Simulation summary

crystal & space group & case & method & remark & computed E$_{g}$ (direct) [eV] & measured \\
\hline
MgGeO2 & C2/m & - & HSE06@PBE & - & 4.117 & - \\
Ge$_{2}$O$_{8}$SiSn & Pm & +0.5% biaxial strain parallel to (001) & DFT-PBE & - & 1.701 & - \\
Ga$_{7}$InS$_{4}$Se$_{4}$ & Cm & +2% [010] uniaxial strain & HSE06@PBE & - & 1.639 & - \\
PZT 50/50 & P4mm & +1.2% biaxial strain parallel to (001) & DFT-PBEsol & - & 1.956 & - \\
AlGaInN$_{3}$ & P3m1 & - & GW (G0W0 from LDA) & - & 1.813 & - \\
TiSiC2 & R3m & on the lattice of ZrSiC2 & DFT-PBEsol & - & 1.254 & - \\
In8Te2Se3S3 & P3m1 & - & optB88-vdW & doubtful: the gap is so narrow that the bands may be crossed or inverted & 0.055 & - \\
NaLiNb2O6 & R3 & at 6 GPa & RPBE & - & 3.241 & - \\
magnesium orthotitanate & Fd$\bar{3}$m & cell parameters taken from Mg$_{2}$SiO$_{4}$ & MS2 & - & 5.182 & - \\
Bi$_{2}$GeTe$_{4}$ & R$\bar{3}$m & - & DFT (LDA) & - & 0.420 & band gap 0.2 eV \\
Al$_{2}$In$_{4}$P$_{3}$Sb$_{3}$ & Cm & - & HSE06+D4 & - & 0.811 & - \\
Al$_{2}$In$_{5}$N$_{7}$ & C2 & - & PBE0@PBE & - & 2.139 & - \\
Al$_{4}$MgO$_{8}$Zn & F$\bar{4}$3m & -1% [001] uniaxial strain & DFT-PBE & - & 4.316 & - \\
BO$_{4}$Sb & I$\bar{4}$ & - & DFT-HSE06 & - & 4.844 & - \\
Ga3Al3AsP5 & P1 & +1.5% shear strain between [100] and [001] & SCAN & - & 1.851 & - \\
O$_{9}$Pb$_{3}$SnTi$_{2}$ & P4mm & +1.5% equibiaxial strain in (001), other strain components zero & DFT-HSE06 & - & 3.378 & - \\
Cd$_{3}$SSe$_{5}$Sn$_{3}$ & P3m1 & - & HSEsol & - & 1.407 & - \\
HfO$_{8}$Zr$_{3}$ & Pmm2 & +2% [010] uniaxial strain & HSE06@PBE & - & 6.163 & - \\
CaMg2Sb2 & P-3m1 & - & HSE06@PBE & - & 2.074 & - \\
4H-ZnS & P63mc & -0.8% biaxial strain in the (0001) plane & HSE06@PBE & - & 3.454 & unstrained ZnS (4H, P63mc): band gap 3.85 eV \\
GeO$_{8}$Sn$_{3}$ & Pmmm & - & HSE06@PBE & - & 2.535 & - \\
P$_{2}$S$_{6}$Sn & - & 2D slab, +4% in-plane biaxial strain & GLLB-SC & - & 2.745 & - \\
Al$_{2}$InN$_{3}$ & P6$_{3}$mc & +2.25% [1$\bar{1}$00]/[0001] shear strain & DFT-r2SCAN & - & 1.714 & - \\
Al$_{2}$GaInN$_{4}$ & P3m1 & +2% biaxial strain parallel to (11$\bar{2}$0) & DFT-PBEsol & - & 0.664 & - \\